Crystal	Symmetry	Method	Remark	Formation energy per atom [eV/atom]	experiment
GaAgP2SeS5	P1	LDA	doubtful: it includes the strain energy of another functional's geometry	-0.38	-
SnCu6O8	Fm-3m	r²SCAN	-	-0.93	-
Ca2NiN2	C2/m	r²SCAN	-	-0.73	-
Ga4In3P4As3	R3m	r²SCAN	-	-0.40	-
Zn6NiPtBa2	Fm-3m	PBEsol	-	-0.28	-
ZrSrSeO6	P312	SCAN	doubtful: it includes the strain energy of another functional's geometry	-2.35	-
Hg3ZnMg2O6	C2/m	r²SCAN	-	-1.45	-
C7H6IN3O4S2	P1	rVV10	-	-0.32	-
SnMo2ZrSe8	P2/m	r²SCAN+rVV10	-	-0.63	-
CrFrS2	R-3m	MS2	-	-1.02	-
TaZrAl2N4	P2/m	SevenNet-0 (machine-learned potential)	-	-1.16	-
Li4Sn2S5O	Cm	PBEsol	-	-1.01	-
Al3Pd4MgCa2	P-4m2	TPSS	doubtful: it includes the strain energy of another functional's geometry	-0.66	-
MgPbSrH6	P3m1	N12	-	0.07	-
Au2Ni3Ti	Cmmm	PBEsol	-	-0.28	-
CH7Al3O	P-1	rVV10	-	0.00	-
Gd2BaSe3	C2/m	MACE-MPA-0 (machine-learned potential)	-	-1.89	-
CuB2GeO6	R-3	MACE-MPA-0 (machine-learned potential)	-	-1.90	-
W3NP	I4/mcm	MACE-MPA-0 (machine-learned potential)	-	-0.03	-
NiPdFe	Amm2	PET-OMat-S (machine-learned potential)	-	-0.04	-
InN	F-43m	MACE-MPA-0 (machine-learned potential)	-	0.05	InN (P63mc): formation enthalpy = -4.8 kcal/mol (298 K)
WTaHf2C4	C2/m	LAK	doubtful: it includes the strain energy of another functional's geometry	-0.69	-
LuSbO4	I4_1/a	r²SCAN	-	-2.55	-
Sn4Au4CaSr	P4mm	r²SCAN	-	-0.55	-
CoScNa2O4	P2/m	RPA@r²SCAN	-	-2.27	-
Ga2MgTe4	Ama2	AM05	doubtful: it includes the strain energy of another functional's geometry	-0.42	-
Ca2Ni3CuSnSi	P3m1	r²SCAN+rVV10	-	-0.34	-
Zn5Hg2Te7	I-4m2	PBEsol	-	-0.32	-
ZnHg5Se5Te	Pmm2	GAM	-	-0.12	-
VTiW2O8	Cmmm	PBEsol	not the ground state; doubtful	-2.40	-
calcium pyroniobate (Ca2Nb2O7)	C2/m	MS0	doubtful: it includes the strain energy of another functional's geometry	-3.16	Ca2Nb2O7 (P21): formation enthalpy = -3346 kJ/mol (298.15 K)
NiTaGe	P-62m	PBEsol	-	-0.42	-